DFT results

Task: estimate the r2SCAN result for PaGeS (space group P4/nmm).
Answer: heat of formation -1.29 eV/atom

Q: What does r2SCAN give for Sr4Al6WO16 (space group I-4)?
A: The atomic volume is 15.8 A^3/atom.
In experiments on Sr4Al6WO16 (I-43m), the volume is 15.48 Å³/atom (diffraction).

Task: estimate the GW (G₀W₀@r2SCAN) result for BaTiS3 (space group P63mc).
Answer: computed bandgap energy 0.86 eV
In the lab, BaTiS3 (hexagonal, P63cm) shows a band gap of 0.3 eV (approximate value).

Task: estimate the r2SCAN result for PrAgSb2 (space group P4/nmm) (remark: 4f moments left out).
Answer: magnetization M 0.00 Bohr magnetons per atom

Q: What does r2SCAN, from the optical spectrum give for MgSc3Hf4N8 (space group R-3m)?
A: The Drude plasma frequency is 5.85 eV.

Task: estimate the time-dependent r2SCAN result for NiRhIr8 (space group P4/m).
Answer: position of the main maximum of −Im(1/ε) in TD-DFT 34.2 eV

Task: estimate the r2SCAN+rVV10 result for CdSiP2 (space group I-42d).
Answer: ρ_calc 4.00 g/cc, formation energy with respect to competing phases -121 meV/atom and E_coh per atom 3.60 eV/atom
Experiment gives CdSiP2 (I-42d) a density of 4 g/cm³ (chalcopyrite).

Q: What does r2SCAN+D4 give for AsTeI (space group P2_1/m)?
A: The atomic volume is 33.4 A^3/atom.

Task: estimate the HSE06 result for CaMgZr2N4 (space group R3m).
Answer: computed bandgap energy 1.70 eV

Task: estimate the r2SCAN, from the Fermi surface result for Y3Ag5 (space group P-62m).
Answer: mean plasma energy ħω_p 3.32 eV

Q: What does r2SCAN+rVV10 give for BaMgS2 (space group Cmc2_1)?
A: The atomic volume is 26.0 A^3/atom.

Q: What does HSE06 give for Rb2KSc(BO3)2 (space group P-3m1)?
A: The optical permittivity ε_opt is 2.81, the lowest zone-centre optical mode frequency is 74 cm-1 and the highest optical phonon frequency for q → 0 including the nonanalytic term is 1329 cm-1.

Q: What does r2SCAN+rVV10 give for Sc2HfSe4 (space group Pm)?
A: The computed bandgap energy is 0.00 eV.

Task: estimate the r2SCAN result for BaMgTi2O6 (space group R3).
Answer: heat of formation -3.19 eV/atom

Task: estimate the HSE06 result for Ra2PbF6 (space group Imm2).
Answer: total (electronic + ionic) dielectric constant 15.6

Task: estimate the r2SCAN result for K2MgBeF6 (space group Fm-3m).
Answer: ρ_calc 3.36 g/cc, formation energy with respect to competing phases 124 meV/atom and E_coh per atom 4.61 eV/atom